Computed values

With DFT (PBE), we obtain for Se4 Sn3 [Cmc21, #36] a volume of 30 Å3/atom.
With r2SCAN meta-GGA, we obtain for Li4MgCr2H12 [C2/m] a volume of 9 Å3/atom.
Calculations on Cs2PoCl6 [P63mc] with r2SCAN+rVV10 yield a volume of 32 Å3/atom.
Calculations on LaPdSb [P63/mmc] with r2SCAN meta-GGA yield a volume of 26 Å3/atom.
Calculations on Ni4Sn3Sb3As6 [R3] (no spin) with r2SCAN meta-GGA yield a volume of 21 Å3/atom.
Calculations on jacutingaite HgPt2Se3 with HSE06+D3 yield a volume of 20 Å3/atom. Measurements on HgPt2Se3 (C2/m) find a volume of 23.82 Å³/atom (diffraction).
Calculations on Cl3 Cs1 Pb1 [Imma, #74] with r2SCAN+rVV10 yield a volume of 35 Å3/atom. When Cl3 Cs1 Pb1 (Pm-3m) is measured, the volume is 35.22 Å³/atom (diffraction).
With r2SCAN meta-GGA, we obtain for Au1 Br6 Cu1 Na2 [P1, #1] a volume of 28 Å3/atom.
Calculations on Li4SmTl5 [P4/m] with r2SCAN meta-GGA yield a volume of 22 Å3/atom.
Calculations on Mo1 O6 Sr2 Ta1 [P4/mbm, #127] with r2SCAN meta-GGA yield a volume of 13 Å3/atom.
Calculations on Gd1 In1 Li1 [P63/mmc, #194] with r2SCAN meta-GGA yield a volume of 24 Å3/atom.
Calculations on L21 ScCo2Sn with DFT (PBE) yield a volume of 15 Å3/atom. As measured, ScCo2Sn (Fm-3m) has a volume of 14.81 Å³/atom (diffraction).
With HSE06 hybrid DFT, we obtain for Fe5 Li1 O8 [R3m, #160] a volume of 10 Å3/atom. In the lab, Fe5 Li1 O8 (P4332) shows a volume of 10.28 Å³/atom (diffraction).
With r2SCAN meta-GGA, we obtain for KNa2Sb [Fm-3m] a volume of 29 Å3/atom.
Calculations on Ba1 Na2 Se2 [Pnma, #62] with r2SCAN+rVV10 yield a volume of 29 Å3/atom.
With r2SCAN meta-GGA, we obtain for Rb2K2OsO4 [C2/m] a volume of 20 Å3/atom.